{"formula": "tetragonal Al4CuIr2Ru", "sg": "P4mm", "xc": "r2SCAN+D3(BJ)", "volume [Å³ per atom]": 13.0}
{"formula": "monoclinic Hf4S5Te3", "sg": "Pm", "case": "+0.8% uniaxial strain along [100]", "xc": "rVV10", "volume [Å³ per atom]": 26.5}
{"formula": "monoclinic V3Ba2O9", "sg": "P2_1", "case": "+2.25% uniaxial strain along [001]", "xc": "r2SCAN+D3(BJ)-ATM", "volume [Å³ per atom]": 14.9, "experimental value": "unstrained V3Ba2O9 (P21): volume = 14.70 Å³/atom (diffraction)"}
{"formula": "Mg3CuGa2Al3", "sg": "P-62m", "xc": "vdW-DF3-opt1", "volume [Å³ per atom]": 17.2}
{"formula": "hexagonal LuNaO2", "sg": "P6_3/mmc", "case": "at 2 GPa", "xc": "optB86b-vdW", "volume [Å³ per atom]": 13.0}
{"formula": "wurtzite cadmium(II) sulfide", "case": "+2% uniaxial strain along [0001]", "xc": "r²SCAN", "volume [Å³ per atom]": 25.6, "experimental value": "unstrained CdS (P63mc): volume = 25.12 Å³/atom (diffraction)"}
{"formula": "tetragonal PbS2 (lead disulfide)", "sg": "I4/mcm", "xc": "r²SCAN", "volume [Å³ per atom]": 23.8}
{"formula": "rhombohedral Al4In3P4Sb3", "sg": "R3m", "xc": "r²SCAN", "volume [Å³ per atom]": 26.2}